DFT results

Compound & Space group & System & Theory & Remark & Work function φ [eV] & measured \\
\hline
Au1 In2 Pd1 & - & (110)-oriented slab, ca. 12 Å thick, outermost indium exchanged for antimony & HISS & doubtful & 4.4 & - \\
(100) Mo1 Nb8 surface & I4/mmm, tetragonal & 9.8 Å thick film & HSE06 hybrid DFT & - & 3.6 & - \\
(101) Hf5 Mn1 Sb2 surface & I4/mcm, tetragonal & 12.2 Å thick film & DFT (PBEsol) & - & 3.8 & - \\
(100) Pt3 Ti1 surface & I4/mmm, tetragonal & 7.8 Å thick film & r2SCAN meta-GGA & - & 4.8 & Pt3 Ti1 (Pm-3m): work function = 5.02 eV (single crystal, (111) face, ultraviolet photoelectron spectroscopy) \\
(110) Ga1 P1 Sr1 surface & Pnma, orthorhombic & 7.7 Å thick film & rMS-RPBEl & - & 2.8 & - \\
Ti2VGe2 & P4/mbm & (100) surface, 13.1 Å film & r2SCAN+D3(BJ)-ATM & - & 4.0 & - \\
(100) Ag1 Ga2 Pt2 surface & P4/mbm, tetragonal & 11.1 Å thick film & r2SCAN meta-GGA & - & 4.9 & - \\
TaMoSe4 & Pmma & sheet, 1 layer & r2SCAN+D3(BJ) & - & 5.6 & - \\
(100) As1 S3 Sc4 surface & I4/mmm, tetragonal & 13.1 Å thick film & HSE06 hybrid DFT & - & 2.9 & - \\
Ti4InGeC2 & P-6m2 & (11-20) surface, 6.2 Å film & r2SCAN meta-GGA & - & 3.4 & - \\
(101) Au4 Cu1 surface & I4/mmm, tetragonal & 8.5 Å thick film & SOGGA & - & 5.0 & - \\
ZnInSn & F-43m & (110) surface, 18.6 Å film & HISS & - & 4.2 & - \\
(010) Ca3 In3 Sn2 surface & Cmcm, orthorhombic & 11.6 Å thick film & r2SCAN meta-GGA & - & 3.1 & - \\
(001) Al5 Ni2 surface & C2/c, monoclinic & 6.6 Å thick film & r2SCAN meta-GGA & - & 4.4 & - \\
CoCu & R-3m & (10-11) surface, 6.4 Å film & r2SCAN meta-GGA & - & 4.7 & - \\
(110) Fe2 Ga1 Mn1 surface & Fm3̄m, cubic & 6.0 Å thick film & r2SCAN meta-GGA & not the ground state; doubtful & 4.7 & - \\